formula; symmetry; system; measured; method; remark; highest Γ-point phonon frequency [cm⁻¹]
Cd2SnO4; No. 55; -2.4% (100) biaxial strain; -; hybrid DFT (HSE06); without LO-TO splitting; 631
Sc2Co3Ga; No. 166; -; -; DFT-PBEsol; without LO-TO splitting; 351
SrCr2C2; No. 139; +1% biaxial (001) strain at constant perpendicular cell length; -; PET-OMat-S (machine-learned potential); without LO-TO splitting; 578
LaPtSbO6; No. 149; +1.6% (0001) biaxial strain; -; DFT-PBEsol; without LO-TO splitting; 654
Hg8S6SeTe; No. 160; -; -; DFT (r2SCAN); without LO-TO splitting; 277
K2ScF5; No. 123; -; -; SG4; without LO-TO splitting; 530
ordered InP0.25As0.75; No. 38; -; -; DFT (r2SCAN); without LO-TO splitting; 299
Al4NP2As; No. 160; constrained to the Ga4NP2As lattice; -; GFN1-xTB (tight binding); without LO-TO splitting; 523
Ca3AlO; No. 221; -; -; PET-OMAD-S (machine-learned potential); without LO-TO splitting; 279
V3Cu2; No. 139; at 9 GPa; -; hybrid DFT (HSE06); without LO-TO splitting; 342
alpha-As2Te3; C2/m; +1% biaxial strain in the (001) plane; unstrained As2Te3 (alpha, monoclinic, C2/m): highest zone-centre phonon = 200 cm⁻¹ (powder, 300 K, Raman spectroscopy); rVV10; without LO-TO splitting; 180
AgCOBr; No. 31; -; -; PET-OMAD-S+D3(BJ) (machine-learned potential); without LO-TO splitting; 2113
Ca3SnF2; No. 63; -; -; r²SCAN+D3(BJ); without LO-TO splitting; 415
K2YO6I; No. 225; +3% biaxial (001) strain at constant perpendicular cell length; -; DFT (r2SCAN); without LO-TO splitting; 742
Pb2O3; No. 14; +3% axial strain along [100] at fixed cross-section; -; DFT (r2SCAN); without LO-TO splitting; 553
ordered Ba0.5Ca1.5Zn; No. 99; -; -; DFT-PBEsol; without LO-TO splitting; 172